First-principles data

compound, symmetry, system, method, remark, result, measured
Au3In2, P-3m1, +0.5% uniaxial strain along [11-20], DFT-PBE, -, lattice constant a 4.684 Å; lattice constant c 5.762 Å; density 12.38 g/cm³; mean distance to the nearest neighbour 2.833 Å; shortest distance from In to its first shell of neighbours 2.811 Å; longest distance from In to its first shell of neighbours 3.432 Å, "unstrained Au3In2 (P-3m1): a = 4.537, c = 5.659 Å (X-ray diffraction)"
cubic Au5Zn8 intermetallic, "I-43m, #217", in the Cu5Zn8 lattice, DFT-PBE, doubtful, density of states within about 0.4 eV of the Fermi level 0.159 states/eV per atom, -